Calculated properties

* L12 Mg$_{3}$Sn: r2SCAN volume 22.0 Å³/atom
* Ag$_{2}$Ni$_{3}$Sn$_{2}$ in C2/m: rSCAN volume 17.0 Å³/atom
* AlAs$_{2}$Ga in P3m1: r2SCAN calculated band gap 1.42 eV
* Al$_{2}$Ca in I4/mmm: MS2 formation energy -0.12 eV/atom [experimental value: Al2Ca (Fd-3m): formation enthalpy = -100 kJ/mol]
* AlB$_{5}$N$_{6}$ in R3, +2% uniaxial strain along [0001]: GFN1-xTB (tight binding) calculated band gap 5.10 eV
* WCrGe2Si2 in Amm2, +2% biaxial strain in the (001) plane: r2SCAN+SOC volume 14.0 Å³/atom
* C$_{5}$Ta$_{4}$Zr in R$\bar{3}$m: PET-MAD-S 1.6 (machine-learned potential) elastic constant C44 203.3 GPa, Poisson's ratio (Hill average) 0.250, longitudinal speed of sound in a polycrystal 5.932 km/s, transverse speed of sound in a polycrystal 3.423 km/s, elastic Debye temperature 501.7 K [experimental value: C5Ta4Zr (Fm-3m): Poisson's ratio = 0.212 (298 K, about 89% dense)]
* MgGeO3 in P4mm: LDA (remark: without LO-TO splitting) highest zone-center phonon 761 cm-1 [experimental value: MgGeO3 (R-3): highest zone-centre phonon = 719 cm⁻¹ (powder, 293 K, Raman spectroscopy)]
* MoTi in Cmmm, +3% uniaxial strain along [001]: LDA longest distance from Ti to its first shell of neighbours 3.136 Å, mean transverse strain -1.070 %
* CdPbSe$_{2}$ in R$\bar{3}$m: LDA volume 24.8 Å³/atom
* AlIn$_{3}$P$_{4}$ in P$\bar{4}$3m, -1.2% biaxial strain in the (001) plane: GW (G0W0@PBEsol) calculated smallest direct gap 1.773 eV [experimental value: AlIn3P4 (alloy, P63mc): band gap = 2.05 eV (nanostructure, 300 K, cathodoluminescence)]
* LaO$_{6}$RbSn$_{2}$ in P4/mmm, +0.75% biaxial strain in the (100) plane: MACE-MPA-0 (machine-learned potential) energy relative to the unstrained cell 1.435 meV/atom, mean in-plane stress, positive in tension 2.152 GPa